DFT results

| crystal | symmetry | functional | result | expt. |
|---|---|---|---|---|
| gallium(III) chloride (GaCl3) | C2/m | PBEsol | a 12.641 Å; lattice parameter b 6.976 Å; unit cell dimension c 7.276 Å; angle between the a and c axes 127.72 degrees | - |
| tetragonal sodium tetrathiophosphate | P-421c | r²SCAN-L | mean atomic volume 21.0 Å³/atom | volume 21.44 Å³/atom (300 K, diffraction) |
| thulium nickel borocarbide (TmNi2B2C) | I4/mmm | r²SCAN+D3 | mean atomic volume 10.4 Å³/atom | - |
| AgAuTe4 | P2/c | r²SCANh | polycrystalline shear modulus G 18.8 GPa; E (polycrystalline average) 47.2 GPa; isotropic Poisson ratio ν 0.254; elastic stiffness coefficient c11 61.3 GPa; elastic stiffness coefficient c12 23.3 GPa; elastic stiffness coefficient c13 23.0 GPa | - |
| CdCl2-type cobalt dichloride | - | HSE06 | mean atomic volume 24.5 Å³/atom | volume 21.09 Å³/atom (diffraction) |
| Cu2ZnSnSe4 | I-42m | RPBE | formation energy from the elements -0.36 eV/atom | Cu2ZnSnSe4 (I-4): formation enthalpy -392 kJ/mol (calorimetry of direct synthesis from the elements) |
| lanthanum oxysulphate (La2O2(SO4)) | C2/c | revPBE | formation energy from the elements -2.54 eV/atom | - |
| type-II clathrate Na3Si17 | - | rVV10 | mean atomic volume 20.5 Å³/atom | - |